Computed values

r²SCAN predicts that BaCoSiO6 in P312 (remark: not the ground state) has a volume per atom of 13 Å³/atom.
GGA-PBEsol predicts that NiPdZn2As2 in P-4m2, no. 115 (+1.5% uniaxial strain along [100]) has a volume per atom of 16 Å³/atom.
revM06 gives CsLaTl2I6 in R3 (remark: doubtful: it relaxed to a cell whose proportions differ from the given one's by over 8%) a volume per atom of 52 Å³/atom.
LDA gives BaSrPd2P2 in P-3m1 a volume per atom of 22 Å³/atom.
BEEF-vdW gives CsGeSb in P3m1 a volume per atom of 38 Å³/atom.
PET-OMAD-S+D3(BJ) (machine-learned potential) predicts that BiSb3Se6 in Pm, no. 6 has a volume per atom of 25 Å³/atom.
GGA-PBEsol predicts that ScNaTe2 in R3m has a volume per atom of 31 Å³/atom.
SevenNet-0+D3(BJ) (machine-learned potential) predicts that LaBiIn2O6 in Imm2, no. 44 has a volume per atom of 14 Å³/atom.
SCAN predicts that RuCuGa2 in Fm-3m, no. 225 has a volume per atom of 13 Å³/atom.
GGA-PBEsol gives Ag2CdGeSe2Te2 in C2 (-0.5% uniaxial strain along [010]) a volume per atom of 28 Å³/atom.
LDA predicts that orthorhombic PbBr2 (at 4 GPa) has a volume per atom of 26 Å³/atom. When PbBr2 (Pnma) at ambient pressure is measured, the volume is 30.32 Å³/atom (diffraction).
HSE gives HgAg2I4 in I-42m, no. 121 a volume per atom of 40 Å³/atom. In experiments on HgAg2I4 (I-4), the volume is 36.01 Å³/atom (diffraction).